Computed values

## TaNb6 (I4/mmm)
GGA-PBEsol results
volume: 17.5 A^3/atom

## Ba2WO5 (Pnma, No. 62)
TASK results
calculated maximum bandgap in the neighbourhood of the Fermi energy: 3.740 eV
calculated energy gap between occupied and unoccupied states: 3.740 eV
experimental value: band gap = 3.9 eV (powder, UV-vis diffuse reflectance)

## In3Al4AsSb6 (Cm, No. 8), Sn dopant on an Al site (SnAl) (site 3 of 4), 1/12 substitution
rev-vdW-DF2 results
calculated energy gap between occupied and unoccupied states: 0.000 eV

## Ti2MoAl5 (P4/mmm, No. 123), neutral Mo antisite on the Ti site (MoTi) (site 2 of 2), 32 atoms/cell
HISS results
electronic DOS in a window of about ±0.4 eV centered on the Fermi energy: 0.293 states/eV per atom

## NaBTiO4 (I-4, No. 82), In dopant on a B site (InB), 1/5 substitution
GGA-PBEsol results
calculated maximum bandgap in the neighbourhood of the Fermi energy: 3.751 eV
calculated energy gap between occupied and unoccupied states: 3.751 eV

## Na2LaYSe4 (P2/m), neutral La-on-Y antisite, 32-atom cell, from the pure elements
HSE results
remark: doubtful: it includes the strain energy of another functional's geometry
E_form: -0.12 eV

## InGa5Sb6 (P2, No. 3), Si dopant on a Sb site (SiSb) (next to 3 Ga and 1 In), 1/12 substitution
HSE results
calculated maximum bandgap in the neighbourhood of the Fermi energy: 0.690 eV
calculated energy gap between occupied and unoccupied states: 0.000 eV

## Zr5AgIn4 (P4/mmm, No. 123)
optB88-vdW results
calculated electronic band gap: 0.00 eV

## Np2NSb (R-3m)
GGA-PBEsol results
remark: without LO-TO splitting
highest-frequency Γ mode without LO–TO splitting: 396 cm^-1

## FeAl3Si2 (Pbcn, No. 60)
WC results
electronic DOS in a window of about ±0.4 eV centered on the Fermi energy: 0.260 states/eV per atom

## InGaAsSb (Pmm2)
PET-MAD-S 1.6 (machine-learned potential) results
maximum phonon frequency at Γ (simulation cell): 225.6 cm^-1
mixing energy relative to Ga2AsSb and In2AsSb in the P-4m2 structure: 18.58 meV per atom

## Nb6IrSn (Pm-3, No. 200), Sb dopant on a Sn site (SbSn), 1/4 substitution
GGA-PBEsol results
electronic DOS in a window of about ±0.4 eV centered on the Fermi energy: 1.050 states/eV per atom

## PdAuBi4 (P21/c)
GGA-PBEsol results
volume: 26.3 A^3/atom

## ordered Hg0.5Zn0.5Te (P1, No. 1), Cd dopant on a Zn site (CdZn) (site 1 of 3), 1/6 substitution
GGA-PBEsol results
calculated energy gap between occupied and unoccupied states: 0.025 eV

## ScCu2Si2 (I4/mmm), Ti substituting for Sc, 1 in 5
GGA-PBEsol results
ΔE_sub: 1.15 eV

## Sr2MgPt2Sn3 (Cm), (010) surface, 11.1 Å film
r2SCAN+SOC results
vacuum work function: 3.75 eV

## Bi2Ge3O9 (P63/m, No. 176), Re dopant on a Bi site (ReBi), 1/4 substitution
MACE-MPA-0 (machine-learned potential) results
ΔE_sub: 3.35 eV

## MoNiSi (Pnma), (010) surface, 9.0 Å film
GGA-PBEsol results
electronic DOS in a window of about ±0.2 eV centered on the Fermi energy: 0.747 states/eV per atom

## AuNiSb(110) slab (F-43m, No. 216), 6.4 Å thick layer
GGA-PBEsol results
remark: doubtful
electronic DOS in a window of about ±0.2 eV centered on the Fermi energy: 0.578 states/eV per atom

## Fe5CoPt4 (Pmmm, No. 47), Pd dopant on a Co site (PdCo), 1/4 substitution
GGA-PBEsol results
electronic DOS in a window of about ±0.4 eV centered on the Fermi energy: 0.887 states/eV per atom
spin polarisation of the electronic states near the Fermi level: -30.34 %
total magnetic moment per cell: 66.55 μ_B
maximum atom-resolved spin moment: 2.888 μ_B

## Nb4Mo3Ru2(0001) slab (P-3m1, No. 164), 8.2 Å thick layer
MS-PBEl results
electronic DOS in a window of about ±0.2 eV centered on the Fermi energy: 0.989 states/eV per atom

## Ta4Co5 (I4/mmm, No. 139)
GGA-PBEsol results
remark: without LO-TO splitting
highest-frequency Γ mode without LO–TO splitting: 272 cm^-1

## Ba3Pd4Zn4(100) slab (I-43m, No. 217), 7.9 Å thick layer
HSE results
remark: doubtful: it includes the strain energy of another functional's geometry
surface energy σ: 0.77 J m⁻²

## cubic ScF3, H dopant on a F site (HF), 1/24 substitution
r2SCAN+SOC results
calculated maximum bandgap in the neighbourhood of the Fermi energy: 4.678 eV
calculated energy gap between occupied and unoccupied states: 4.678 eV

## Ag5Al(010) slab (Cmmm, No. 65), 18.1 Å thick layer
SOGGA results
vacuum work function: 4.27 eV

## Sb4S2SeTe3 (Cm), sheet, 1 layer
DFT-LDA results
electron effective mass: 0.12 mₑ

## Li2MgGeS4 (I-4, No. 82), Al dopant on a Ge site (AlGe), 1/5 substitution
GGA-PBEsol results
calculated maximum bandgap in the neighbourhood of the Fermi energy: 2.811 eV
calculated energy gap between occupied and unoccupied states: 0.000 eV

## Hf2Pd9Bi (P4/mmm), neutral Pd vacancy (site 3 of 4), 24-atom cell, from the pure elements
HSE results
remark: doubtful: it includes the strain energy of another functional's geometry
E_form: 2.51 eV

## Nb3WS8 (Cm, No. 8)
rVV10 results
electronic DOS in a window of about ±0.4 eV centered on the Fermi energy: 0.568 states/eV per atom

## Ni3Bi2Te2 (C2/m, No. 12)
GGA-PBEsol results
Debye temperature ΘD from the average sound velocity: 236.1 K

## LaRuZn(10-10) slab (P-62m, No. 189), 12.0 Å thick layer
MS-B86bl results
remark: doubtful: it includes the strain energy of another functional's geometry
surface energy σ: 1.08 J m⁻²

## ordered Mg0.4Zn0.6Se0.8Te0.2(11-20) slab (R3m, No. 160), 8.2 Å thick layer
HSE results
electron affinity: 3.37 eV